## RaHfO3 in Pm-3m
HSE results
average volume per atom: 15.0 Å^3/atom

## LaBi2 in P21/c
r²SCAN+rVV10 results
average volume per atom: 32.9 Å^3/atom

## RuB in I41md
r²SCAN results
average volume per atom: 10.1 Å^3/atom

## InNb₄Ta₂Sb in Pmmm
r²SCAN results
average volume per atom: 18.6 Å^3/atom

## HgCaO₂ in R3̄m
r²SCAN results
average volume per atom: 17.2 Å^3/atom

## Al₃BeZr₆C₈ in Pm
r²SCAN+rVV10 results
average volume per atom: 12.0 Å^3/atom

## CsGeBi in P21/c, no spin
r²SCAN results
average volume per atom: 45.0 Å^3/atom

## AlSiSe in R-3m
r²SCAN+D4 results
average volume per atom: 24.7 Å^3/atom

## ZrI₃ in Pmmn
r²SCAN+rVV10 results
average volume per atom: 38.4 Å^3/atom
measured: ZrI3 (P63/mcm): volume = 37.78 Å³/atom (diffraction)

## Cu₃Ni₂Mg₃Sc₂Sb₅ in Imm2
r²SCAN results
average volume per atom: 19.2 Å^3/atom

## LuB₄ in P4/mbm
r²SCAN results
average volume per atom: 9.8 Å^3/atom

## ZnCdGeSiAs₄ in I4̄
r²SCAN results
average volume per atom: 23.3 Å^3/atom

## Gd5Sc3O12 in P-1
r²SCAN results
average volume per atom: 13.1 Å^3/atom

## ZrMg₄N₄ in P1̄
HSE results
average volume per atom: 12.7 Å^3/atom

## Pt₂CuCaO₆ in C2/m
r²SCAN+U results
average volume per atom: 13.3 Å^3/atom

## Be₁₁Zn₂S₁₂ in C2/c
r²SCAN results
average volume per atom: 15.1 Å^3/atom

## TcMoSc₅C₇ in Amm2
r²SCAN results
average volume per atom: 12.4 Å^3/atom

## NbRbO₃ in Cm
r²SCAN results
average volume per atom: 13.8 Å^3/atom
measured: NbRbO3 (P-1): volume = 17.27 Å³/atom (diffraction)

## Ga₂Hg₃Cu₂S₂Cl₆ in C2/c
HSEsol results
average volume per atom: 27.5 Å^3/atom

## Ga₇InLi₈Te₁₆ in P2
r²SCAN+rVV10 results
average volume per atom: 29.8 Å^3/atom

## La₂PoTe₃ in P4̄m2
r²SCAN+rVV10 results
average volume per atom: 32.6 Å^3/atom

## La3SbTe2 in Immm
r²SCAN+rVV10 results
average volume per atom: 34.2 Å^3/atom

## TaCu3 in P4/mmm
r²SCAN results
average volume per atom: 13.1 Å^3/atom

## monoclinic NaSbS₂ in C2/c
r²SCAN results
average volume per atom: 24.4 Å^3/atom
measured: NaSbS2 (P-1): volume = 23.95 Å³/atom (diffraction)